Crystal & Space group & System & Method & Remark & Result & observed \\
\hline
ordered Hf$_{0.5}$Zr$_{0.5}$C & Fd$\bar{3}$m & - & RPBE & - & density of electronic states g(E) within roughly 0.4 eV on either side of the Fermi level 0.152 states/eV per atom & - \\
Si$_2$CGe & Pm & ε$_{biax}$ = -2.25% in the (001) plane & PET-MAD-S 1.6 (machine-learned potential) & - & average volume per atom 14.3 Å3/atom & - \\
Au4ZrS4 & I-42m & - & MACE-MPA-0 (machine-learned potential) & without LO-TO splitting & highest optical phonon frequency at Γ 288 cm⁻¹ & - \\
CoIr$_3$ & Cmmm & - & TPSS & - & magnetization M 0.00 μ_B/atom & - \\
Pt$_3$CoFe$_3$ & Cm & - & PET-OMat-S (machine-learned potential) & - & lowest q = 0 optical phonon frequency ν$_{opt}$ (minus sign if imaginary) 77.77 cm⁻¹ & - \\
Al$_2$Ga$_3$Ni$_2$Pd$_{11}$ & C2/m & - & DFT-PBE & - & unit cell dimension a 24.24 Å; lattice constant b 4.010 Å; lattice constant c 5.497 Å; lattice angle β of the conventional cell 102.1 degrees & - \\
TiO$_2$ & P4$_2$/nmc & - & DFT-PBE & doubtful: the cell is unstable against strain in DFT & elastic tensor component C$_{11}$ 204.2 GPa; elastic tensor component C$_{12}$ 356.1 GPa; elastic tensor component C$_{13}$ 55.39 GPa; elastic tensor component C$_{33}$ 117.1 GPa; elastic tensor component C$_{44}$ -136.1 GPa & - \\
NiFeO$_2$ & C2/m & under uniaxial strain of +1% in the [010] direction & RPBE & - & largest local magnetic moment (spin contribution) 3.457 μB; strain energy E$_s$ 0.526 meV atom⁻¹; uniaxial tensile stress (negative in compression) 1.000 GPa & - \\
Y2Ga2AlN5 & R3m & - & DFT (LDA) & - & average volume per atom 10.9 Å3/atom & - \\
trigonal Te & - & - & DFT-PBE & - & average volume per atom 34.6 Å3/atom & volume = 34.00 Å³/atom (diffraction) \\
Al$_3$In$_2$BN$_6$ & P3m1 & - & DFT (LDA) & - & average volume per atom 11.1 Å3/atom & - \\
CeBaO$_2$F$_2$ & R3m & ε$_{biax}$ = +0.5% in the (10$\bar{1}$0) plane & DFT-PBE & - & lattice constant c 20.97 Å; density ρ 5.658 g/cc; nearest-neighbor distance averaged over all atoms 2.353 Å; distance from oxygen to the closest atom in its first coordination shell 2.062 Å; longest center-to-vertex distance in the O coordination polyhedron 2.921 Å; strain perpendicular to the (10$\bar{1}$0) plane -0.612 % & - \\
Fe7Co6Ni & P2/m & +1% biaxial strain in the (001) plane, other dimensions held & revPBE & - & magnetization M 2.24 μ_B/atom & - \\
HfSiSe & P4/nmm & - & PBE+D3(BJ) & - & bulk modulus 121 GPa & - \\
AuMn$_2$ & Cmcm & - & DFT-PBEsol & - & density of electronic states g(E) within roughly 0.4 eV on either side of the Fermi level 1.085 states/eV per atom; largest local magnetic moment (spin contribution) 3.036 μB & AuMn2 (I4/mmm): ordered moment = 4.56 μB (single crystal, for Mn, 295 K, single-crystal neutron diffraction) \\
InNiAu & P6$_3$/mmc & - & DFT (LDA) & - & computed bandgap energy 0.00 eV & - \\
NiRbCl$_3$ & P6$_3$/mmc & ε$_{biax}$ = -2% in the (0001) plane & DFT-HSE06 & - & computed bandgap energy 3.90 eV & - \\
rock-salt LaS & - & - & DFT-PBEsol & - & unit cell dimension a 5.804 Å; density ρ 5.809 g/cc; nearest-neighbor distance averaged over all atoms 2.902 Å & a = 5.84 Å (rock-salt), density = 5.61 g/cm³ (x-ray) \\
GePb$_2$ & I$\bar{4}$m2 & - & DFT-PBE & without LO-TO splitting & highest optical phonon frequency at Γ 166 cm⁻¹ & - \\
stannite Cu2HgGeS4 & I-42m & +2.25% uniaxial strain along [110] & DFT-r2SCAN & - & unit cell dimension a 5.574 Å; lattice constant c 10.33 Å; density ρ 5.471 g/cc; nearest-neighbor distance averaged over all atoms 2.307 Å; distance from germanium to the closest atom in its first coordination shell 2.253 Å; longest center-to-vertex distance in the Ge coordination polyhedron 2.259 Å & unstrained Cu2HgGeS4 (I-42m): a = 5.487, c = 10.542 Å (diffraction); unstrained Cu2HgGeS4 (stannite, I-42m): density = 5.53 g/cm³ (300 K, X-ray) \\
SrSnMoO6 & P312 & - & SevenNet-0 (machine-learned potential) & without LO-TO splitting & highest optical phonon frequency at Γ 706 cm⁻¹ & - \\
MgLiSn & F-43m & - & DFT-PBE & - & elastic tensor component C$_{44}$ 14.80 GPa; ħω_p (directional average) 6.191 eV; ρ$_{0λ}$ averaged over transport directions 11.15 10⁻¹⁶ Ω m²; ν$_H$ 0.326; isotropic aggregate V$_P$ 3.693 km s⁻¹; polycrystalline shear wave velocity 1.875 km s⁻¹ & - \\
PdCo & Pm$\bar{3}$m & - & DFT-r2SCAN & doubtful: it includes the strain energy of another functional's geometry & relative energy vs. the P$\bar{6}$m2 polymorph -9.61 meV atom⁻¹ & - \\
TiSrO$_3$ & Amm2 & under uniaxial strain of +1.5% in the [001] direction & GW (G₀W₀@LDA) & - & computed min. direct gap 4.381 eV & unstrained TiSrO3 (Pm-3m): smallest direct gap = 3.85 eV (spectroscopic ellipsometry at room temperature) \\